formula & symmetry & case & functional & mean atomic volume [Å3/atom] & experiment \\
\hline
NiCu₆Al₇ & P2/m & - & DFT-r2SCAN & 12.7 & - \\
Cu₂FeAlO₄ & P3̄1m & - & MACE-MPA-0 (machine-learned potential) & 11.2 & - \\
W2Ru5 & R-3m & +1.2% biaxial strain in the (0001) plane & DFT-HSE06 & 14.3 & - \\
GaBiTe₂ & P1̄ & - & DFT (LDA) & 29.4 & - \\
La₂Y₃ScS₉ & P3m1 & - & SevenNet-0+D3(BJ) (machine-learned potential) & 23.1 & - \\
Be₄ZnSe₅ & I4̄m2 & - & GFN1-xTB (tight binding) & 18.4 & - \\
MoCr₄Al & F4̄3m & - & r2SCAN+rVV10 & 12.6 & - \\
NbRu₄Al₃ & P4/mmm & - & DFT-r2SCAN & 13.9 & - \\
stannite Cu2CdGeSe4 & I-42m & -2.4% uniaxial strain along [110] & DFT-PBEsol & 22.4 & - \\
C5H5Cl3Ti & P21/m & at 0.5 GPa & PET-OMat-S+D3(BJ) (machine-learned potential) & 13.4 & C5H5Cl3Ti (P21/m) at ambient pressure: volume 14.71 Å³/atom (296 K, diffraction) \\
In5BSb6 & C222 & - & DFT-r2SCAN & 31.8 & - \\
TiSn₂ & Fddd & - & PET-OMat-S (machine-learned potential) & 22.7 & - \\